Computed values

HoMgPd in P-62m | DFT-r2SCAN (remark: 4f levels left out) | computed band gap Eg: 0.00 eV
Y2CaSrO5 in Cmcm | DFT-r2SCAN | ΔEf: -3.51 eV per atom
IrRuFe in P2/m | DFT-r2SCAN | net spin moment: 0.00 μ_B/atom
SnCs3F5 in Pm | DFT-PBEsol | PBEsol thermal expansion mode cancellation ratio −α_neg/α_pos at 300 K: 4 %
Na2YbCdSb2 in Pmc21 | r2SCAN+rVV10 | mass per unit volume: 5.89 g/cm^3 | energy relative to competing phases: -14 meV atom⁻¹ | energy of cohesion: 2.62 eV per atom
WMoO6 in P1 | DFT-r2SCAN | net spin moment: 0.00 μ_B/atom
CuAlS2 in P-4m2 | DFT-r2SCAN | ΔEf: -0.96 eV per atom
tripotassium orthovanadate in I-43m | DFT-r2SCAN | ΔEf: -2.30 eV per atom
NaAsS2 in P2_1/c | DFT-HSE06 | computed minimum direct energy gap: 2.02 eV; vs experimental value: band gap 2.23 eV
KRbO in Pnma | DFT-r2SCAN | ΔEf: -1.07 eV per atom
TiTlF4 in Imma | DFT-r2SCAN | computed band gap Eg: 0.77 eV
RbCuC2 in P42/mmc | DFT-r2SCAN | mass per unit volume: 2.88 g/cm^3 | energy relative to competing phases: 264 meV atom⁻¹ | energy of cohesion: 4.74 eV per atom
Tc3Cr2Mg3O12 in R3 | r2SCAN+U | net spin moment: 0.00 μ_B/atom
potassium beryllium phosphate in Pna2_1 | an optimally tuned hybrid | computed band gap Eg: 9.42 eV
molybdenum(III) bromide in P6_3/mcm | r2SCAN+U | maximum atomic magnetic moment μ_max: 2.27 μB | volume magnetization μ0M: 0.00 T | lowest energy among non-FM spin configurations, referenced to FM: -110 meV per magnetic atom
SnInNi4Mn2 in R-3m, transition: Curie | PBE linear response, mean field | linear-response mean-field estimate of the Curie point: 472 K
Ca2AuBi in P21/m | r2SCAN+rVV10 | ΔEf: -0.95 eV per atom
Mg2NbN3 in Cc | DFT-r2SCAN | mass per unit volume: 4.82 g/cm^3 | energy relative to competing phases: 17 meV atom⁻¹ | energy of cohesion: 5.26 eV per atom
K3BO3 in Cmcm | DFT-PBE | atomic volume: 19.7 Å3/atom
GdYbON in R3m | DFT-r2SCAN (remark: the magnetic order is undecided) | maximum atomic magnetic moment μ_max: 6.91 μB | volume magnetization μ0M: 1.39 T | abs(P(EF)): 85 % | lowest energy among non-FM spin configurations, referenced to FM: 2 meV per magnetic atom
AuLi3O3 in C2/m | DFT-HSE06 | computed minimum direct energy gap: 3.18 eV | mass per unit volume: 5.80 g/cm^3 | energy relative to competing phases: 123 meV atom⁻¹; vs experimental value: AuLi3O3 (P42/mnm): density 5.93 g/cm³ (powder, from unit cell)
W3ReB2 in Fmm2 | DFT-r2SCAN | shear modulus G: 171.4 GPa | elastic modulus: 444 GPa
FeTcO3 in Pna21 | DFT-HSE06 | maximum atomic magnetic moment μ_max: 3.37 μB | volume magnetization μ0M: 0.00 T
MoSmO4Cl in C2/m | DFT-r2SCAN | ΔEf: -2.74 eV per atom
Rb2KFeF5 in Ima2 | r2SCAN+U | ΔEf: -2.83 eV per atom
Mn3RbO6 in P2/m | DFT-r2SCAN | net spin moment: 0.00 μ_B/atom
Bi2ThO4Se in P4/mmm | DFT-HSE06 | computed band gap Eg: 0.74 eV
Mn5AsTe8 in P3m1 | DFT-HSE06 | computed band gap Eg: 0.84 eV
SrMgCoIn4 in P4/mmm | DFT-r2SCAN | maximum atomic magnetic moment μ_max: 1.53 μB | volume magnetization μ0M: 0.00 T | abs(P(EF)): 0.0 % | lowest energy among non-FM spin configurations, referenced to FM: -119.6 meV per magnetic atom
RbK3ZnO3 in P1 | DFT-HSE06 | computed minimum direct energy gap: 3.13 eV
ZnKAs in P-6m2 | DFT-r2SCAN | mass per unit volume: 3.76 g/cm^3 | energy relative to competing phases: 9 meV atom⁻¹ | energy of cohesion: 2.33 eV per atom
Zn3FeN3 in Pm | DFT-r2SCAN | net spin moment: 0.00 μ_B/atom